| Crystal | Symmetry | System | measured | Theory | Remark | Result |
|---|---|---|---|---|---|---|
| brucite MgH₂O₂ | - | - | C33 46.3 GPa (brucite, trigonal, single crystal, 300 K, Brillouin scattering), C44 21.7 GPa (brucite, trigonal, single crystal, 300 K, Brillouin scattering) | PBE+D3(BJ) | - | second-order elastic constant C33 78.35 GPa; second-order elastic constant C44 29.84 GPa; isotropic Poisson ratio (VRH) 0.198 |
| Hf₂VN₃ | P-3m1, no. 164 | - | - | DFT-PBEsol | doubtful | second-order elastic constant C33 468.4 GPa; second-order elastic constant C44 216.6 GPa; isotropic Poisson ratio (VRH) 0.254; longitudinal wave velocity of the polycrystalline aggregate 6.604 km/s; shear sound speed (polycrystalline) 3.795 km/s; Debye temperature from elastic wave velocities 574.6 K |
| wurtzite Si₀.₅Ge₀.₅ | P6₃mc, no. 186 | +1.2% biaxial strain in the (0001) plane | - | DFT-PBEsol | - | second-order elastic constant C33 184.0 GPa; second-order elastic constant C44 44.96 GPa; energy difference ΔE with respect to the unstrained lattice 3.585 meV/atom; average in-plane normal stress (+ tensile, − compressive) 2.331 GPa; isotropic Poisson ratio (VRH) 0.200; longitudinal wave velocity of the polycrystalline aggregate 6.210 km/s |
| AlB2-type hafnium diboride | - | at 10 GPa | HfB2 (P6/mmm) at ambient pressure: Poisson's ratio 0.12 (298 K), Debye temperature 499 K (calorimetric, low temperature, acoustic modes only convention, low-temperature heat capacity) | DFT (LDA) | - | second-order elastic constant C33 555.4 GPa; second-order elastic constant C44 319.5 GPa; isotropic Poisson ratio (VRH) 0.152; longitudinal wave velocity of the polycrystalline aggregate 7.637 km/s; shear sound speed (polycrystalline) 4.892 km/s; Debye temperature from elastic wave velocities 762.5 K |
| Nb₂SiAs | P6₃/mmc, no. 194 | - | - | DFT-PBEsol | - | second-order elastic constant C33 255.9 GPa; second-order elastic constant C44 152.7 GPa; isotropic Poisson ratio (VRH) 0.280; longitudinal wave velocity of the polycrystalline aggregate 6.292 km/s; shear sound speed (polycrystalline) 3.478 km/s; Debye temperature from elastic wave velocities 447.6 K |
| ZrWTi₂C₄ | I-4m2, no. 119 | - | - | DFT-PBEsol | - | second-order elastic constant C33 627.3 GPa; second-order elastic constant C44 180.7 GPa; isotropic Poisson ratio (VRH) 0.213; longitudinal wave velocity of the polycrystalline aggregate 8.295 km/s; shear sound speed (polycrystalline) 5.007 km/s; Debye temperature from elastic wave velocities 750.2 K |
| MgZnTe2 | P-4m2 | -1.5% biaxial strain in the (001) plane | - | DFT-PBEsol | - | second-order elastic constant C33 65.90 GPa; second-order elastic constant C44 19.59 GPa; energy difference ΔE with respect to the unstrained lattice 2.527 meV/atom; isotropic Poisson ratio (VRH) 0.345; longitudinal wave velocity of the polycrystalline aggregate 3.744 km/s; shear sound speed (polycrystalline) 1.822 km/s |
| TaVMoP₃ | P3m1, no. 156 | - | - | DFT-PBEsol | - | second-order elastic constant C33 435.7 GPa; second-order elastic constant C44 202.3 GPa; Drude plasma energy ħω_p averaged over directions 3.389 eV; in-plane Drude plasma frequency 3.509 eV; Drude plasma energy ħω_p along the c axis 3.135 eV; directionally averaged resistivity–mean free path product 17.22 10⁻¹⁶ Ω m² |
| ordered W₀.₂₅Mo₀.₇₅N | P-6m2, no. 187 | - | - | DFT-r2SCAN | - | second-order elastic constant C33 768.0 GPa; second-order elastic constant C44 236.9 GPa; isotropic Poisson ratio (VRH) 0.238; longitudinal wave velocity of the polycrystalline aggregate 7.938 km/s; shear sound speed (polycrystalline) 4.654 km/s; Debye temperature from elastic wave velocities 712.2 K |
| NbVRuC | P-6m2, no. 187 | - | - | DFT-PBEsol | - | second-order elastic constant C33 481.5 GPa; second-order elastic constant C44 45.67 GPa; isotropic Poisson ratio (VRH) 0.363; longitudinal wave velocity of the polycrystalline aggregate 6.522 km/s; shear sound speed (polycrystalline) 3.021 km/s; Debye temperature from elastic wave velocities 438.5 K |
| RbYS₂ | R-3m, no. 166 | - | - | DFT-PBEsol | - | second-order elastic constant C33 83.51 GPa; second-order elastic constant C44 28.26 GPa; isotropic Poisson ratio (VRH) 0.243; longitudinal wave velocity of the polycrystalline aggregate 4.761 km/s; shear sound speed (polycrystalline) 2.773 km/s; Debye temperature from elastic wave velocities 307.6 K |
| PtAl4 | I4/mmm | - | - | DFT-PBEsol | - | second-order elastic constant C33 209.4 GPa; second-order elastic constant C44 47.15 GPa; Drude plasma energy ħω_p averaged over directions 7.399 eV; in-plane Drude plasma frequency 8.126 eV; directionally averaged resistivity–mean free path product 9.406 10⁻¹⁶ Ω m²; resistivity–mean free path product in the basal plane 7.774 10⁻¹⁶ Ω m² |
| ordered Ta₀.₅Nb₀.₅N | P-6m2, no. 187 | 1 + 1 superlattice | - | DFT-PBEsol | - | second-order elastic constant C33 833.6 GPa; second-order elastic constant C44 244.8 GPa; isotropic Poisson ratio (VRH) 0.219; longitudinal wave velocity of the polycrystalline aggregate 7.564 km/s; shear sound speed (polycrystalline) 4.537 km/s; Debye temperature from elastic wave velocities 679.2 K |
| Ga3N2As | I-4m2 | - | - | DFT-PBEsol | - | second-order elastic constant C33 158.6 GPa; second-order elastic constant C44 76.00 GPa; isotropic Poisson ratio (VRH) 0.306; estimated Vickers hardness (empirical correlation) 8.523 GPa; longitudinal wave velocity of the polycrystalline aggregate 5.833 km/s; shear sound speed (polycrystalline) 3.083 km/s |
| xenotime yttrium(III) phosphate | - | - | - | DFT-PBEsol | - | second-order elastic constant C33 365.8 GPa; second-order elastic constant C44 73.50 GPa; isotropic Poisson ratio (VRH) 0.311; longitudinal wave velocity of the polycrystalline aggregate 7.345 km/s; shear sound speed (polycrystalline) 3.845 km/s; Debye temperature from elastic wave velocities 561.1 K |
| α-Zr₂N₂S | - | - | - | DFT-PBEsol | - | second-order elastic constant C33 261.1 GPa; second-order elastic constant C44 101.3 GPa; isotropic Poisson ratio (VRH) 0.287; longitudinal wave velocity of the polycrystalline aggregate 7.066 km/s; shear sound speed (polycrystalline) 3.863 km/s; Debye temperature from elastic wave velocities 529.3 K |
| rutile MgF2 | P42/mnm | at 3 GPa | MgF2 (P42/mnm) at ambient pressure: C33 205.3 GPa (298 K, ultrasonic pulse superposition), Poisson's ratio 0.269; MgF2 (sellaite, P42/mnm) at ambient pressure: C44 56.7 GPa (single crystal) | DFT-PBEsol | - | second-order elastic constant C33 216.6 GPa; second-order elastic constant C44 55.26 GPa; isotropic Poisson ratio (VRH) 0.302 |
| NaNbO₂ | P6₃/mmc, no. 194 | - | - | DFT-PBEsol | - | second-order elastic constant C33 259.5 GPa; second-order elastic constant C44 79.33 GPa; isotropic Poisson ratio (VRH) 0.223; longitudinal wave velocity of the polycrystalline aggregate 7.317 km/s; shear sound speed (polycrystalline) 4.371 km/s; Debye temperature from elastic wave velocities 651.1 K |
| HfNbC₂ | I4₁/amd, no. 141 | - | - | DFT-PBEsol | - | second-order elastic constant C33 627.3 GPa; second-order elastic constant C44 179.8 GPa; isotropic Poisson ratio (VRH) 0.205; longitudinal wave velocity of the polycrystalline aggregate 7.306 km/s; shear sound speed (polycrystalline) 4.452 km/s; Debye temperature from elastic wave velocities 647.3 K |
| AlN (aluminium nitride) | - | +1% biaxial strain in the (0001) plane | unstrained AlN (P63mc): C44 118 GPa, Poisson's ratio 0.238 (ceramic), longitudinal speed of sound 10400 m/s (single crystal, thickness extensional mode); unstrained AlN (hexagonal, P63mc): C33 395 GPa (single crystal, 298 K) | DFT-PBEsol | - | second-order elastic constant C33 328.1 GPa; second-order elastic constant C44 114.4 GPa; energy difference ΔE with respect to the unstrained lattice 2.836 meV/atom; average in-plane normal stress (+ tensile, − compressive) 4.344 GPa; isotropic Poisson ratio (VRH) 0.243; longitudinal wave velocity of the polycrystalline aggregate 10.41 km/s |
| ordered AlP₀.₅As₀.₅ | R3m, no. 160 | - | - | DFT-PBEsol | - | second-order elastic constant C33 153.4 GPa; second-order elastic constant C44 37.31 GPa; isotropic Poisson ratio (VRH) 0.273; estimated Vickers hardness (empirical correlation) 6.406 GPa; longitudinal wave velocity of the polycrystalline aggregate 6.657 km/s; shear sound speed (polycrystalline) 3.721 km/s |
| α-germanium(II) telluride | R3m, no. 160 | +0.8% biaxial strain in the (0001) plane | unstrained GeTe (rhombohedral, R3m): Poisson's ratio 0.25 (ceramic, 300 K, derived from ultrasonic sound velocities), longitudinal speed of sound 3.384 km/s (ceramic, 300 K, ultrasonic flaw detector) | DFT-PBEsol | - | second-order elastic constant C33 56.11 GPa; second-order elastic constant C44 33.80 GPa; energy difference ΔE with respect to the unstrained lattice 1.020 meV/atom; average in-plane normal stress (+ tensile, − compressive) 0.788 GPa; isotropic Poisson ratio (VRH) 0.212; longitudinal wave velocity of the polycrystalline aggregate 3.635 km/s |
| tetragonal TlInTe2 | I4/mcm | - | Debye temperature 148 K (TlSe type) | DFT-PBEsol | - | second-order elastic constant C33 62.34 GPa; second-order elastic constant C44 17.07 GPa; isotropic Poisson ratio (VRH) 0.255; longitudinal wave velocity of the polycrystalline aggregate 2.512 km/s; shear sound speed (polycrystalline) 1.441 km/s; Debye temperature from elastic wave velocities 150.9 K |
| LaRhGa₃ | I4mm, no. 107 | - | - | DFT-PBEsol | - | second-order elastic constant C33 143.3 GPa; second-order elastic constant C44 34.35 GPa; Drude plasma energy ħω_p averaged over directions 4.902 eV; in-plane Drude plasma frequency 5.318 eV; Drude plasma energy ħω_p along the c axis 3.941 eV; directionally averaged resistivity–mean free path product 11.53 10⁻¹⁶ Ω m² |